Calculated properties

Crystal	Symmetry	System	observed	Functional	Remark	Result
C4H3N3	Pc	+1.5% uniaxial strain along [001]	unstrained C4H3N3 (Pc): volume 10.74 Å³/atom (158 K, diffraction)	r²SCAN+D3(BJ)-ATM	-	atomic volume 10.5 Å³/atom
GaNbO4	C2/m	-	GaNbO4 (C2): volume 12.59 Å³/atom (diffraction)	PET-OMat-S (machine-learned potential)	-	atomic volume 13.0 Å³/atom
HfSiTe	No. 129	lattice fixed to that of HfSiSe	-	PBEsol	-	mean distance to the closest neighbouring atom 2.668 Å; mean distance between the tellurium site and the 4 closest atoms 2.781 Å
zircon GdVO4	-	(100) plane strained biaxially by -0.75%	-	PET-OMat-S (machine-learned potential)	-	E_strained − E_unstrained 1.471 meV per atom; average in-plane normal stress (+ tensile, − compressive) -2.234 GPa
In2B2N3P	No. 160	-	-	MS-B86bl	doubtful: the average over energy may be far from the value at the Fermi level itself, and can even change the other way	D(E) averaged from about 0.2 eV below to about 0.2 eV above EF 0.218 states/eV per atom
ScInGaCrO6	R3	-	-	PBEsol	-	net spin moment 0.30 μ_B/atom
C16H11BrO	No. 14	at a pressure of 3 GPa	-	r²SCAN+D3(BJ)-ATM	-	harmonic mean of the directional hole effective masses 2.627 mₑ
MgPbZn4Te6	P3m1	on the lattice of MgHgZn4Te6	-	LDA	-	calculated min. direct gap 0.803 eV